First-principles data

## tetragonal TaLi2AsO6 (P4/m)
PET-OMAD-S (machine-learned potential) results
elastic constant C44: 86.78 GPa

## tetragonal Ni3Pt3Fe2 (P4mm)
MACE-MPA-0 (machine-learned potential) results
elastic constant C44: 124.3 GPa
Poisson's ratio (Hill average): 0.311
longitudinal speed of sound in a polycrystal: 5.081 km/s
transverse speed of sound in a polycrystal: 2.662 km/s
elastic Debye temperature: 374.9 K

## hexagonal AgCaAs (P63/mmc)
PBEsol results
elastic constant C44: 28.59 GPa

## AgAuAl (R3m)
SevenNet-l3i5 (machine-learned potential) results
elastic constant C44: 21.48 GPa
Poisson's ratio (Hill average): 0.417
longitudinal speed of sound in a polycrystal: 3.454 km/s
transverse speed of sound in a polycrystal: 1.300 km/s
elastic Debye temperature: 169.8 K

## trigonal Cd3HgS2Se2 (P3m1)
Stillinger-Weber (force field) results
elastic constant C44: 29.07 GPa
Poisson's ratio (Hill average): 0.271
longitudinal speed of sound in a polycrystal: 4.107 km/s
transverse speed of sound in a polycrystal: 2.302 km/s
elastic Debye temperature: 256.5 K

## In2PSb (P3m1)
PET-OMAD-S (machine-learned potential) results
elastic constant C44: 16.78 GPa

## rhombohedral AlMg (R-3m)
MEAM (force field) results
elastic constant C44: 25.98 GPa
Poisson's ratio (Hill average): 0.296
longitudinal speed of sound in a polycrystal: 6.169 km/s
transverse speed of sound in a polycrystal: 3.322 km/s
elastic Debye temperature: 407.5 K

## Y4Se3 (R-3m)
PET-OMAD-S (machine-learned potential) results
elastic constant C44: 47.91 GPa
Poisson's ratio (Hill average): 0.298
longitudinal speed of sound in a polycrystal: 4.491 km/s
transverse speed of sound in a polycrystal: 2.408 km/s
elastic Debye temperature: 274.4 K

## In2Ga2Se3Te (P3m1)
PBE+D3(BJ) results
remark: doubtful
elastic constant C44: 9.47 GPa
Poisson's ratio (Hill average): 0.296

## trigonal Mn2Cd4S3Se3 (P3m1)
PET-OMat-S (machine-learned potential) results
elastic constant C44: 13.32 GPa
Poisson's ratio (Hill average): 0.360
longitudinal speed of sound in a polycrystal: 3.874 km/s
transverse speed of sound in a polycrystal: 1.813 km/s
elastic Debye temperature: 203.6 K

## hexagonal Bi2Hf3S3 (P-62m)
PET-OMAD-S (machine-learned potential) results
elastic constant C44: 37.67 GPa

## In5B2Sb7 (R3m)
MACE-MPA-0 (machine-learned potential) results
elastic constant C44: 14.86 GPa

## rhombohedral AlB4Sb5 (R3m)
PET-MAD-S 1.6 (machine-learned potential) results
elastic constant C44: 50.10 GPa

## tetragonal Pd2Co3Fe5 (P4/mmm)
PET-OMat-S (machine-learned potential) results
elastic constant C44: 95.64 GPa
Poisson's ratio (Hill average): 0.331
longitudinal speed of sound in a polycrystal: 5.388 km/s
transverse speed of sound in a polycrystal: 2.710 km/s
elastic Debye temperature: 390.5 K

## rhombohedral Sn2RbSb3O12 (R-3)
MACE-MPA-0 (machine-learned potential) results
elastic constant C44: 28.24 GPa
Poisson's ratio (Hill average): 0.205
longitudinal speed of sound in a polycrystal: 3.538 km/s
transverse speed of sound in a polycrystal: 2.156 km/s
elastic Debye temperature: 273.5 K

## tetragonal Pt2CoFe2 (I4mm)
PET-OMat-S (machine-learned potential) results
elastic constant C44: 90.46 GPa
Poisson's ratio (Hill average): 0.352
longitudinal speed of sound in a polycrystal: 4.426 km/s
transverse speed of sound in a polycrystal: 2.114 km/s
elastic Debye temperature: 298.1 K

## hexagonal MoNbN2 (P-6m2)
PET-OMAD-S (machine-learned potential) results
elastic constant C44: 250.7 GPa
Poisson's ratio (Hill average): 0.248
longitudinal speed of sound in a polycrystal: 8.203 km/s
transverse speed of sound in a polycrystal: 4.748 km/s
elastic Debye temperature: 723.3 K

## CsCl-type ScMg
PBEsol results
elastic constant C44: 56.13 GPa
Drude plasma energy (mean over directions): 4.287 eV
resistivity times mean free path, ρλ (mean over directions): 9.943 10⁻¹⁶ Ω m²
Poisson's ratio (Hill average): 0.262

## tetragonal Al2AsSb (P-4m2)
PET-MAD-S 1.6 (machine-learned potential) results
elastic constant C44: 43.97 GPa
Poisson's ratio (Hill average): 0.259
Vickers hardness (empirical estimate): 5.031 GPa
longitudinal speed of sound in a polycrystal: 5.073 km/s
transverse speed of sound in a polycrystal: 2.893 km/s
elastic Debye temperature: 322.5 K

## bcc elemental chromium
PBEsol results
elastic constant C44: 115.4 GPa
Poisson's ratio (Hill average): 0.283
longitudinal speed of sound in a polycrystal: 7.846 km/s
transverse speed of sound in a polycrystal: 4.314 km/s
elastic Debye temperature: 640.5 K
experiment: C44 99 GPa (bcc, 298 K), Poisson's ratio 0.215 (300 K, fully annealed bulk), longitudinal speed of sound 6.612 km/s (298 K, quasi-isotropic), transverse speed of sound 4.03 km/s (polycrystal, 293 K), Debye temperature 630 K (calorimetric, low-temperature limit)

## trigonal BeCdSSe (P3m1)
MACE-MPA-0 (machine-learned potential) results
elastic constant C44: 24.54 GPa
Poisson's ratio (Hill average): 0.325
longitudinal speed of sound in a polycrystal: 4.431 km/s
transverse speed of sound in a polycrystal: 2.255 km/s
elastic Debye temperature: 270.7 K

## rhombohedral Na2HCl (R-3m)
PET-OMat-S+D3(BJ) (machine-learned potential) results
elastic constant C44: 18.65 GPa
Poisson's ratio (Hill average): 0.227
longitudinal speed of sound in a polycrystal: 5.021 km/s
transverse speed of sound in a polycrystal: 2.983 km/s
elastic Debye temperature: 376.6 K

## hexagonal SiGe (P63/mmc)
PET-OMAD-S (machine-learned potential) results
elastic constant C44: 41.18 GPa

## tetragonal Bi4Pd4CaBa (I4/mmm)
PET-OMAD-S (machine-learned potential) results
elastic constant C44: 14.46 GPa
Poisson's ratio (Hill average): 0.368
longitudinal speed of sound in a polycrystal: 2.951 km/s
transverse speed of sound in a polycrystal: 1.347 km/s
elastic Debye temperature: 153.8 K

## tetragonal TaSiC2 (P-4m2)
PET-OMat-S (machine-learned potential) results
elastic constant C44: 47.88 GPa
Poisson's ratio (Hill average): 0.363
longitudinal speed of sound in a polycrystal: 5.824 km/s
transverse speed of sound in a polycrystal: 2.702 km/s
elastic Debye temperature: 391.5 K

## Ag (metallic silver)
PBEsol results
elastic constant C44: 53.59 GPa
experiment: C44 46.1 GPa

## rhombohedral diantimony triselenide
SevenNet-0+D3(BJ) (machine-learned potential) results
elastic constant C44: 16.28 GPa

## LaAg (Pm-3m)
PBEsol results
elastic constant C44: 23.93 GPa
Drude plasma energy (mean over directions): 5.235 eV
resistivity times mean free path, ρλ (mean over directions): 10.15 10⁻¹⁶ Ω m²
Poisson's ratio (Hill average): 0.389
longitudinal speed of sound in a polycrystal: 3.156 km/s
transverse speed of sound in a polycrystal: 1.347 km/s
experiment: C44 20.9 GPa (270 K, elastic constant measurement)

## tetragonal GaScN2 (P4/mmm), on the lattice of ScAlN2
LDA results
elastic constant C44: 168.8 GPa

## hexagonal CuPdP (P-62m)
PET-OMat-S (machine-learned potential) results
elastic constant C44: 6.44 GPa
Poisson's ratio (Hill average): 0.450
longitudinal speed of sound in a polycrystal: 4.484 km/s
transverse speed of sound in a polycrystal: 1.352 km/s
elastic Debye temperature: 191.6 K

## YGaAl2N4 (P-42m), on the lattice of ScGaAl2N4
PET-OMat-S (machine-learned potential) results
elastic constant C44: 51.69 GPa
Poisson's ratio (Hill average): 0.394
longitudinal speed of sound in a polycrystal: 7.443 km/s
transverse speed of sound in a polycrystal: 3.112 km/s
elastic Debye temperature: 458.9 K

## WRu3 (Pm-3m), on the lattice of NbRu3
r2SCAN+rVV10 results
elastic constant C44: 228.6 GPa
Poisson's ratio (Hill average): 0.260
longitudinal speed of sound in a polycrystal: 6.151 km/s
transverse speed of sound in a polycrystal: 3.502 km/s
elastic Debye temperature: 475.7 K